Computed values

compound & symmetry & system & theory & volume per atom [Å3/atom] & expt. \\
\hline
Sr2TiNbO6 & P4/mmm & -3% biaxial strain in the (001) plane & PBE & 12.3 & - \\
RbScTi$_{2}$O$_{6}$ & I-42m & - & PBEsol & 11.2 & - \\
Pb$_{2}$SbTaO$_{6}$ & Amm2 & - & PBEsol & 15.4 & - \\
Zr2MoN3 & I4/mmm & - & r²SCAN & 11.5 & - \\
NaCl-type YBi & - & - & PBEsol & 30.3 & - \\
WMoN$_{2}$ & P3m1 & ε_[11-20] = +2.4%, uniaxial & PBEsol & 10.0 & - \\
Sn$_{3}$Se$_{2}$Te & P-3m1 & - & PBEsol & 27.7 & - \\
HfSnO$_{4}$ & Cmmm & ε_[001] = +1%, uniaxial & PBE & 12.7 & - \\
Pd$_{3}$Ni$_{4}$Ge$_{4}$Si & I4mm & biaxially strained by +2% in the (001) plane & r²SCAN & 14.0 & - \\
Zn3MnO4 & Pm-3m & - & PBEsol & 10.0 & - \\
TaMo$_{3}$S$_{5}$Se$_{3}$ & Pm & ε_[001] = -1.5%, uniaxial & PBE+D3(BJ) & 18.3 & - \\
O3-NaTiS$_{2}$ & - & - & MACE-MPA-0 (machine-learned potential) & 18.3 & volume = 17.87 Å³/atom (diffraction) \\